tetragonal NiPd3Se4 (space group P42/m), Bi_Pd (site 1 of 2), 1 out of 12 / DFT (PBEsol) / near-Fermi-level density of states (DOS, window half-width ≈ 0.4 eV) 0.302 states/eV per atom
AlCTi2 MAX phase, Sn_Al, 5.56% Sn-doped / mBEEF / near-Fermi-level density of states (DOS, window half-width ≈ 0.4 eV) 0.375 states/eV per atom
trigonal Al3CuSi2Y3 (space group P31m) / DFT-LDA / near-Fermi-level density of states (DOS, window half-width ≈ 0.4 eV) 0.420 states/eV per atom
orthorhombic LaMn2NSi (space group Cmcm), Bi_Mn, 1 out of 12 / r2SCAN meta-GGA (remark: not the ground state; doubtful) / near-Fermi-level density of states (DOS, window half-width ≈ 0.4 eV) 0.516 states/eV per atom / spin polarisation in the vicinity of the Fermi level -4.54 % / net spin magnetic moment per cell 13.61 Bohr magnetons / max. atomic spin moment ms 3.425 Bohr magnetons
monoclinic AgAu7In2Sn2 (space group C2/m), Al_Sn, 1 out of 4 / r2SCAN+SOC (remark: doubtful) / near-Fermi-level density of states (DOS, window half-width ≈ 0.4 eV) 0.357 states/eV per atom
rhombohedral La4Ni3Pb4 (space group R3) / vdW-DF-cx / near-Fermi-level density of states (DOS, window half-width ≈ 0.4 eV) 0.784 states/eV per atom
tetragonal In3Pd12Sn (space group P4/mmm) / r2SCAN+SOC / near-Fermi-level density of states (DOS, window half-width ≈ 0.4 eV) 0.668 states/eV per atom
indium antimonide-IV (space group Cmcm) / DFT-LDA / near-Fermi-level density of states (DOS, window half-width ≈ 0.4 eV) 0.359 states/eV per atom
trigonal Mo3N4Nb (space group P3m1), W_Nb (site 1 of 2), 25% W-doped / HSE06 hybrid DFT / near-Fermi-level density of states (DOS, window half-width ≈ 0.4 eV) 0.278 states/eV per atom
tetragonal OS2W (space group P4/mmm) / SOGGA / near-Fermi-level density of states (DOS, window half-width ≈ 0.4 eV) 0.302 states/eV per atom
Ti2CSn (space group C2/m) / r2SCAN meta-GGA / near-Fermi-level density of states (DOS, window half-width ≈ 0.4 eV) 0.607 states/eV per atom / modulus of rigidity (Hill average) 70.87 GPa / isotropic Young's modulus in the Voigt–Reuss–Hill (VRH) scheme 181.6 GPa / ν (Hill average) 0.281 / longitudinal acoustic velocity (polycrystalline average) 6.111 km s⁻¹ / polycrystalline transverse sound velocity 3.372 km s⁻¹; vs expt.: Ti2CSn (P63/mmc): shear modulus = 83.9 GPa, Young's modulus = 207.4 GPa, Poisson's ratio = 0.24
cubic MgRhZnZr (space group F-43m), Sn_Mg, 1 out of 8 / HSE06 hybrid DFT / near-Fermi-level density of states (DOS, window half-width ≈ 0.4 eV) 0.473 states/eV per atom
tetragonal CoGe2Hf (space group P4/nmm), Sc_Hf, 1 out of 8 / HSE06 hybrid DFT / near-Fermi-level density of states (DOS, window half-width ≈ 0.4 eV) 0.302 states/eV per atom
orthorhombic HfMo3Si8Ti4 (space group Pmm2), As_Si (site 2 of 4), 1 out of 16 / r2SCAN+D3(BJ) / near-Fermi-level density of states (DOS, window half-width ≈ 0.4 eV) 0.539 states/eV per atom
triclinic CoNiSe8V4 (space group P-1) / BEEF-vdW (remark: doubtful: the average over energy may be far from the value at the Fermi level itself, and can even change the other way) / near-Fermi-level density of states (DOS, window half-width ≈ 0.4 eV) 0.788 states/eV per atom
hexagonal tungsten carbide, Au_W, 1 out of 18 / DFT (PBEsol) / near-Fermi-level density of states (DOS, window half-width ≈ 0.4 eV) 0.221 states/eV per atom